At the DFT-r2SCAN level, N substituting for O (site 1 of 3) in SnGe3O8 (Cmmm) (1 in 16) shows a net spin magnetisation per cell of 1 μB and a maximum local spin moment of 0.616 μB.
According to optB88-vdW, Au1 Pd1 (Pmma) has a theoretical bandgap of 0.00 eV.
According to DFT-HSE06, Cd2 Hg1 S2 Se1 (Cmc2_1) has a theoretical maximum gap around the Fermi energy of 1.359 eV and a theoretical electronic gap between occupied and empty levels of 1.359 eV.
At the DFT-r2SCAN level, the (110) surface of Ti2MoPd (Fm-3m) (8.8 Å film) shows a surface energy γ of 2.33 J m-2.
According to HSE12, a (010)-oriented Ba1 I1 Te1 surface (Immm) (d_slab = 6.5 Å) has an IP of 5.73 eV.
According to DFT-HSE06, a (11-20)-oriented O12 Sc6 Te1 surface (R-3) (d_slab = 9.2 Å) has a theoretical bandgap of 4.66 eV.
According to GW (G0W0 from r²SCAN), the Sn_Ti defect (site 2 of 2) in La4 O12 Ti3 (R-3) (1-in-6 replacement) has a theoretical maximum gap around the Fermi energy of 4.915 eV and a theoretical electronic gap between occupied and empty levels of 4.915 eV. Measurements on undoped La4 O12 Ti3 (R-3) find a band gap of 3.9 eV (powder, diffuse reflectance).
According to BEEF-vdW, Co3ZnC (R-3m) has an electronic DOS in a window of about ±0.4 eV centered on the Fermi energy of 0.954 states/eV per atom, a spin polarization near EF of -30.50 % and a maximum local spin moment of 0.419 μB.
At the DFT-HSE06 level, Al1 O5 Sr1 V1 (C2/c) shows a theoretical maximum gap around the Fermi energy of 4.066 eV and a theoretical electronic gap between occupied and empty levels of 4.066 eV.
At the DFT-PBEsol level, the neutral Pd_Sn defect in Ag1 Pd2 Sn1 (P4/mmm) (32-atom supercell) shows an electronic DOS in a window of about ±0.4 eV centered on the Fermi energy of 0.390 states/eV per atom.
At the r²SCAN+SOC level, a (100)-oriented B1 Ba1 F5 surface (Pmn2_1) (d_slab = 9.9 Å) (remark: doubtful: it includes the strain energy of another functional's geometry) shows a surface energy γ of 0.38 J m-2.
At the SOGGA level, the neutral V_Os defect in F4 O2 Os1 Rb2 (C2/m) (36-atom supercell) (remark: doubtful: the moment doesn't fit the electron count, so bands are partly filled on this k-mesh) shows a net spin magnetisation per cell of 0.998 μB and a maximum local spin moment of 0.392 μB.
At the DFT-PBEsol level, Cu substituting for Rh in ZrRh3B (Pm-3m) (1 in 24) shows a theoretical electronic gap between occupied and empty levels of 0.000 eV.
At the HISS level, ordered Mg0.5Cd0.5Te (Pmn2_1) shows a theoretical bandgap of 2.66 eV.
According to DFT-HSE06, the (110) surface of TaNb2Mn3 (P4/mmm) (8.6 Å film) has a WF of 4.62 eV.
At the DFT-PBEsol level, Ag5 Au1 Cu2 (Pmm2) shows a cell volume per atom of 15.4 Å^3/atom.
According to DFT-HSE06, a neutral As vacancy (6-fold site) in BaSrZnAs2 (Cmc21) (30-atom cell, from the pure elements) (remark: doubtful: it includes the strain energy of another functional's geometry) has a formation energy of 3.33 eV.
According to HSE06+D3, a sheet of MgGa2Te4 (R-3m) (2 layers) has a mean NN distance of 2.625 Å, a thickness d from the bottommost to the topmost atom of 24.42 Å and a mean interlayer d-spacing of 13.99 Å.
According to DFT-r2SCAN, the neutral N_Cu defect in Ca2 Cu1 N2 (I4/mmm) (25-atom supercell) (remark: doubtful: the average over energy may be far from the value at the Fermi level itself, and can even change the other way) has an electronic DOS in a window of about ±0.4 eV centered on the Fermi energy of 0.376 states/eV per atom.
According to evGW0@PBEsol, Bi2 O1 S2 (Cmc2_1) has a median optical excitation energy of 4.355 eV.
According to DFT-PBEsol, the Sb_Ta defect in Si2 Ta1 (P3_212) (1-in-9 replacement) has an energy of substitution of 5.40 eV.
According to WC, the (100) surface of ZrNb2N (P4/nmm) (9.8 Å film) has an electronic DOS in a window of about ±0.2 eV centered on the Fermi energy of 0.887 states/eV per atom.
At the N12-SX level, a slab cut parallel to the (11-20) plane of Ba1 Bi1 K1 (ca. 12 Å thick) shows a CBM depth below vacuum of 2.09 eV.
At the PET-OMat-S+D3(BJ) (machine-learned potential) level, the neutral V_Tl defect in Bi1 Cs1 Li1 Tl1 (R3m) (pure-element reservoirs, 32-atom supercell) shows a formation energy of 0.61 eV.
According to DFT-r2SCAN, a (001)-oriented Ir6 Mg5 Ti1 surface (Immm) (d_slab = 6.5 Å) has a WF of 4.37 eV.
According to vdW-DF3-opt2, Sc2PdAg (Fm-3m) (remark: doubtful: it includes the strain energy of another functional's geometry) has a heat of formation of -0.61 eV atom⁻¹.
At the DFT-r2SCAN level, a (11-20)-oriented Fe1 Ge1 Ni1 surface (P6_3/mmc) (d_slab = 8.0 Å) (remark: not the ground state) shows a net magnetization of 1.02 μB per atom.
According to HSE12s, a (100)-oriented Ge1 O4 Ti1 surface (C2/m) (d_slab = 14.0 Å) has an IP of 7.53 eV.
At the DFT-HSE06 level, a neutral S vacancy (next to 3 Cr and 1 In) in AuInCr4S8 (F-43m) (28-atom cell, from the pure elements) (remark: doubtful: it includes the strain energy of another functional's geometry) shows a formation energy of 2.75 eV.
At the HSE06+D3(BJ) level, the Nb_Se defect (site 1 of 3) in Hf1 Se3 (P2_1/m) (1-in-24 replacement) shows a theoretical electronic gap between occupied and empty levels of 0.000 eV.
According to DFT-HSE06, a (100)-oriented perovskite LuGaO3 surface (Pnma) (d_slab = 8.3 Å) has a surface energy γ of 1.39 J m-2.
According to DFT-PBEsol, the As_O defect (4-fold site) in K1 O8 P2 Sb1 (R-3) (1-in-32 replacement) has a net spin magnetisation per cell of 1 μB and a maximum local spin moment of 0.342 μB.